Simulation summary

DFT-PBEsol gives ordered Cs<sub>0.5</sub>Li<sub>0.5</sub>I [P4/nmm] a hole mass (harmonic mean over directions) of 0.608 m_e, a shear modulus (Hill average) of 3.74 GPa, a Young's modulus (Hill average) of 10.21 GPa, an elastic constant C11 of 18.99 GPa and an elastic constant C12 of 18.53 GPa.

DFT-HSE06 predicts that CdSbP [C2] has a calculated band gap of 0.82 eV.

rVV10 predicts that ordered HgBr<sub>1.5</sub>I<sub>0.5</sub> [Cm] has a calculated smallest direct gap of 1.314 eV.

DFT-HSE06 gives Nb<sub>6</sub>WAl [Cmmm] a volume of 17.2 Å³ per atom.

rSCAN gives Rb<sub>2</sub>ZnGeTe<sub>4</sub> [I-42m] a hole mass (harmonic mean over directions) of 0.682 m_e.

DFT-r2SCAN gives ordered Sc<sub>0.4</sub>In<sub>0.2</sub>Al<sub>0.4</sub>N [C2/m] a mean electron mass of 0.58 electron masses.

optB88-vdW gives ZrSiCSn [P3m1] a calculated band gap of 0.00 eV.

Experimentally, unstrained Fe2ErSi2 (I4/mmm) has a = 3.882, c = 9.876 Å (293 K, powder diffraction). DFT-PBEsol gives Fe2ErSi2 [No. 139] ((001)-plane biaxial strain: +2%) (remark: doubtful) a lattice constant c of 9.303 Å and a strain normal to the (001) plane of -2.717 %.

DFT-PBEsol predicts that RbIrTe<sub>2</sub> [P6<sub>3</sub>/mmc] (remark: doubtful: two programs disagree under PBEsol) has an energy of formation of -0.49 eV per atom.

DFT-PBEsol gives SrAgSn3 [I4mm] a Drude plasma energy (mean over directions) of 4.911 eV, a Drude plasma energy (in the basal plane) of 5.812 eV, a Drude plasma energy (along c) of 2.188 eV, a resistivity times mean free path, ρλ (mean over directions) of 20.62 10⁻¹⁶ Ω m², a resistivity times mean free path, ρλ (in the basal plane) of 15.16 10⁻¹⁶ Ω m² and a resistivity times mean free path, ρλ (along c) of 73.78 10⁻¹⁶ Ω m².

In the lab, unstrained MgGeO3 (C2/c) shows a volume of 10.88 Å³/atom (293 K, diffraction). TPSS gives post-perovskite MgGeO<sub>3</sub> [Cmcm] ((100) plane strained biaxially by -1%) a volume of 9.2 Å³ per atom.

BEEF-vdW gives CaZn2Si [R-3m] a density of states within about 0.2 eV of the Fermi level of 0.462 states/eV per atom and a mean Fermi velocity of 6.201 10⁵ m/s.

DFT-HSE06 gives ordered Ge<sub>0.75</sub>Si<sub>0.25</sub>O<sub>2</sub> [Immm] a calculated band gap of 4.47 eV.

As measured, unstrained Mg3N2 (anti-bixbyite, Ia-3) has a band gap of 2.8 eV. LDA (VWN) gives Mg3N2 [R-3c] (+1% uniaxial strain along [0001], other dimensions held) a calculated smallest direct gap of 1.332 eV.

r2SCAN+rVV10 predicts that Na<sub>2</sub>LaO<sub>6</sub>I [R-3] has a calculated smallest direct gap of 3.690 eV.

DFT-HSE06 gives Ti3NbRu [R3m] a calculated band gap of 0.00 eV.

PET-MAD-S 1.6 (machine-learned potential) predicts that TiTaNbIr [F-43m] has a shear modulus (Hill average) of 66.55 GPa, a Young's modulus (Hill average) of 176.9 GPa, an elastic constant C11 of 273.7 GPa, an elastic constant C12 of 121.8 GPa, an elastic constant C44 of 60.91 GPa and a Poisson's ratio (Hill average) of 0.329.

PET-OMat-S (machine-learned potential) predicts that HfTa2 [P-62m] has a volume of 19.8 Å³ per atom.

DFT-HSE06 gives BaHfAs<sub>2</sub> [P6<sub>3</sub>/mmc] a density of states within about 0.2 eV of the Fermi level of 0.108 states/eV per atom, a shear modulus (Hill average) of 42.27 GPa, a Young's modulus (Hill average) of 105.2 GPa, an elastic constant C11 of 109.9 GPa, an elastic constant C12 of 41.44 GPa and an elastic constant C13 of 45.26 GPa.

HISS gives SnGeO2 [P4/nmm] (+2% uniaxial strain along [100]) a calculated band gap of 1.51 eV.

DFT-r2SCAN gives YInCu<sub>2</sub>O<sub>4</sub> [R-3m] (2/2 SL) a density of 5.617 g/cm³, a mean distance to the nearest neighbour of 1.927 Å, a lattice constant a of 3.430 Å, a lattice constant c of 68.74 Å, a mean distance from Y to its 6 nearest neighbours of 2.253 Å and a mean distance from In to its 6 nearest neighbours of 2.220 Å.

EAM (force field) predicts that Ni<sub>7</sub>Al [I4/mmm] ((100) plane strained biaxially by +1.5%) has a lowest optical phonon at the zone centre (negative if imaginary) of 150.2 cm⁻¹.

DFT-PBEsol gives ZnSnSe [P3m1] (on the lattice of HgSnSe) a lowest optical phonon at the zone centre (negative if imaginary) of -46.91 cm⁻¹.

DFT-PBEsol predicts that NbWIrCu [Pmm2] has a volume of 14.6 Å³ per atom.